Computed values

Formula & Space group & System & experiment & Method & Result \\
\hline
CaBeF4 & I41/amd & - & - & DFT-r2SCAN & bulk modulus 81 GPa \\
Sr2TcRh4B4 & Fmmm & - & - & DFT-PBEsol & volume 14 Å³/atom \\
Ba5Pd6Ge6 & No. 229 & - & - & a learned potential, at 300 K with vibrations, on a structure that the potential relaxed and DFT didn't & volume at 300 K with vibrations by a learned potential 23.81 Å³ per atom \\
beta-NaFeO2-type lithium indium selenide & - & - & - & DFT-r2SCAN & volume 26 Å³/atom \\
NaSbP2S6 & No. 4 & - & - & DFT-HSE06 & theoretical band gap 3.0 eV \\
Li6MoN4 & No. 137 & - & - & DFT-r2SCAN & density 3.00 g/cm³; energy above competing phases -220 meV/atom; cohesive energy 3.98 eV/atom \\
Sr2YPaO6 & No. 225 & - & - & DFT-HSE06 & theoretical band gap 4.8 eV \\
YbB2C2 & No. 127 & - & - & DFT-r2SCAN & formation energy -0.5 eV/atom \\
Al(SeH)Se & No. 28 & - & - & DFT-HSE06 & theoretical least direct gap 4.14 eV \\
KSn2Se4 & No. 8 & - & - & r2SCAN+rVV10 & magnetic moment 0.0 μB/atom \\
CeTiO4 & P4/nbm & - & - & the Bethe-Salpeter equation (on r2SCAN's bands) & binding energy of the lowest singlet exciton by the Bethe-Salpeter equation 0.417 eV; height of the first bright exciton above the lowest singlet 133 meV; total oscillator strength of the first bright exciton 0.37 per nm³; best-polarised oscillator strength of the first bright exciton 0.6 per nm³; height of the lowest singlet exciton above the lowest triplet 6.8 meV \\
KTaN2 & Pna21 & temperature: 300, bands: hse06, carriers: holes, doping: 19 & - & phonons at Γ and the response to a field (r2SCAN) & static permittivity, as AMSET was given it 10.7; polar phonon's effective energy 57 meV \\
LiCu3Zn2 & P-3m1 & - & - & DFT-r2SCAN & density 7.41 g/cm³; energy above competing phases 25 meV/atom; cohesive energy 2.79 eV/atom; states at Fermi level 0.27 per eV per atom \\
NaMg2Au4 & I4/mmm & - & - & DFT-r2SCAN & volume 19 Å³/atom \\
rubidium trisulfide & No. 36 & - & - & DD-r2SCANH with spin-orbit coupling & theoretical band gap 3.4 eV \\
PbSb2S4 & R-3m & - & - & r2SCAN+rVV10, averaged at 300 K & mean hole mass 0.75 mₑ \\
LiBiF4 & No. 88 & - & - & r2SCAN+rVV10 & density 6.31 g/cm³; energy above competing phases 11 meV/atom; cohesive energy 4.12 eV/atom \\
ilmenite sodium bismuthate & - & - & - & DFT-r2SCAN & bulk modulus 68 GPa \\
LiPbSCl & P4/mmm & - & - & DFT-r2SCAN & magnetic moment 0.0 μB/atom \\
Sr3Ru(CN)4 & Cm & - & - & r2SCAN+rVV10 & volume 17 Å³/atom \\
KTi3O5N & No. 63 & - & - & r2SCAN+rVV10 & density 3.47 g/cm³; cohesive energy 6.37 eV/atom \\
CdAl2SiAs4 & No. 121 & - & - & r2SCAN+rVV10 & formation energy -0.4 eV/atom \\
KCu8Se8 & P-3m1 & - & - & r2SCAN+rVV10 & least plasma energy over polarisations 1.05 eV; share of sunlight that a flat surface absorbs 54 %; plasmonic quality −ε1/ε2 at 633 nm 0.00; reflectance at 633 nm 30 %; transmittance of daylight through a film 10 nm thick 67 %; contrast of the reflectance between polarisations at 633 nm 7 points \\
Na3BiO4 & No. 13 & - & band gap 2.61 eV (monoclinic, powder) & DFT-r2SCAN & least direct gap in r2SCAN, from whose bands the model starts 1.73 eV \\